Calculations on B$_{5}$GaN$_{4}$P$_{2}$ [Amm2] with rev-vdW-DF2 yield an electronic density of states near the Fermi level (within about 0.4 eV) of 0.157 states/eV per atom.
Calculations on ordered Hf$_{0.5}$Zr$_{0.5}$GeO$_{4}$ [I$\bar{4}$] (+0.5% uniaxial strain along [110]) with PBE yield a total energy per atom referenced to zero strain of 0.183 meV per atom and a σ (uniaxial, tension positive) of 1.307 GPa.
With PBE, we obtain for ordered GaP$_{0.75}$Sb$_{0.25}$ [Amm2] a cell volume per atom of 23.0 Å^3/atom.
With rev-vdW-DF2, we obtain for O$_{2}$PbZn [R$\bar{3}$m] (remark: doubtful) an electronic density of states near the Fermi level (within about 0.2 eV) of 0.033 states/eV per atom.
Calculations on BiLiO$_{6}$Pb$_{2}$ [P4/mmm] with SevenNet-0 (machine-learned potential) yield a cell volume per atom of 15.4 Å^3/atom.
With PBE, we obtain for Nb2O5 [Pmmn] (+0.75% biaxial strain in the (010) plane) an electron effective mass of 0.68 mₑ. Experiment gives Nb2O5 (α) an electron mass of 4 m_e (oxygen-deficient, n-type, Seebeck effect).
Calculations on zincblende Sn$_{0.5}$Ge$_{0.5}$ with PET-OMat-S (machine-learned potential) yield a cell volume per atom of 30.0 Å^3/atom.
With PET-OMat-S (machine-learned potential), we obtain for Co$_{3}$Fe$_{2}$Ni$_{2}$ [I4mm] a softest optical mode frequency at q = 0 (negative if unstable) of 79.11 cm⁻¹.
Calculations on InGa3Al2Sb6 [P3m1] with r²SCAN yield an E$_{form}$ of -0.23 eV atom⁻¹.
With LDA, we obtain for TaCo3 [Pm-3m] (on the lattice of TaRu3) a net spin moment of 0.45 μB per atom.
With PBE, we obtain for Fe$_{4}$Si$_{4}$Ta$_{5}$ [I4/m] a cell parameter a of 10.04 Å and a cell parameter along the c axis of 3.573 Å.
With SevenNet-0 (machine-learned potential), we obtain for CaMn$_{4}$O$_{8}$ [R$\bar{3}$m] (+1% biaxial strain in the (0001) plane) a total energy per atom referenced to zero strain of 1.933 meV per atom and an average in-plane stress (tensile positive) of 2.276 GPa.
With r²SCAN, we obtain for wurtz-stannite CdLi$_{2}$S$_{4}$Sn (+2.4% biaxial strain in the (001) plane) (remark: without LO-TO splitting) a highest-frequency Γ mode without LO–TO splitting of 379 cm⁻¹.
Calculations on HgMgNaNd [F$\bar{4}$3m] (+1% uniaxial strain along [001]) with r²SCAN (remark: not the ground state) yield a cell volume per atom of 27.7 Å^3/atom.
With PET-OMAD-S (machine-learned potential), we obtain for GeSc$_{2}$SeTe$_{3}$ [Imm2] (+1.5% uniaxial strain along [001]) a total energy per atom referenced to zero strain of 1.589 meV per atom and a σ (uniaxial, tension positive) of 1.125 GPa.
With r²SCAN, we obtain for diamond cubic Sn (remark: doubtful: it includes the strain energy of another functional's geometry) a total energy relative to the beta-tin structure of -124.2 meV per atom.
Calculations on ordered Hg$_{0.5}$Mg$_{0.5}$S [P3m1] (+2% uniaxial strain along [0001]) with GW (G₀W₀@PBE) yield a calculated bandgap energy of 1.37 eV.
Calculations on NbSi$_{4}$Ti [Pmma] (-4.5% biaxial strain in the (001) plane, other dimensions held) with r²SCAN yield an avg. NN distance r$_{NN}$ of 2.408 Å, a shortest bond length from Si to its first coordination sphere of 2.328 Å and a longest Si bond length in the first coordination shell of 3.064 Å.
With PBEsol, we obtain for O$_{6}$Pb$_{2}$SnTi [Pmm2] a harmonic mean of the directional hole effective masses of 0.562 mₑ.
With r²SCAN, we obtain for CoIn$_{2}$Na$_{3}$O$_{6}$ [C2/m] an E$_{form}$ of -1.77 eV atom⁻¹.
With MS2, we obtain for Sc2InN3 [P-3m1] a harmonic mean of the directional hole effective masses of 0.415 mₑ.
Calculations on AgCl$_{2}$Na [P$\bar{3}$m1] with PBE0 yield a calculated bandgap energy of 3.87 eV.
With PBE, we obtain for Hf3Zr3O2 [C2] (+2% biaxial strain in the (001) plane, other dimensions held) an electronic density of states near the Fermi level (within about 0.2 eV) of 0.693 states/eV per atom, a total energy per atom referenced to zero strain of 14.05 meV per atom and an average in-plane stress (tensile positive) of 6.010 GPa.
Calculations on ordered CdS$_{0.5}$Se$_{0.25}$Te$_{0.25}$ [C2/m] with r²SCAN yield an electronic density of states near the Fermi level (within about 0.2 eV) of 0.111 states/eV per atom.
With PBEsol, we obtain for P$_{2}$Ru$_{2}$Y [I4/mmm] an electronic density of states near the Fermi level (within about 0.2 eV) of 0.386 states/eV per atom.
With PBE+D3(BJ), we obtain for Mo$_{3}$S$_{5}$Se$_{3}$Ta [Pm] a cell volume per atom of 18.5 Å^3/atom.
Calculations on CrN$_{2}$Ta [P$\bar{6}$] with LAK yield a net spin moment of 0.38 μB per atom.
With PET-OMat-S (machine-learned potential), we obtain for PtRu$_{7}$ [Im$\bar{3}$m] an elastic stiffness constant C$_{11}$ of 5.72 GPa, an elastic stiffness constant C$_{12}$ of 353.4 GPa and an elastic stiffness constant C$_{44}$ of 150.0 GPa.
Calculations on Mo$_{2}$N$_{3}$Ta [P$\bar{3}$m1] (at 6 GPa) with WC yield an electronic density of states near the Fermi level (within about 0.2 eV) of 0.554 states/eV per atom.
Calculations on AlInN$_{3}$Sc [P$\bar{3}$m1] (P-3m1 order with 17% unlike pairs) with PET-OMAD-S (machine-learned potential) yield a bulk modulus K of 201 GPa.
With PBE, we obtain for a freestanding sheet of Cl$_{2}$Pb an electron affinity (EA) of 4.30 eV.
With PBE, we obtain for defect chalcopyrite CdGa$_{2}$Se$_{4}$ a cell volume per atom of 27.0 Å^3/atom. As measured, it has a volume of 25.28 Å³/atom (diffraction).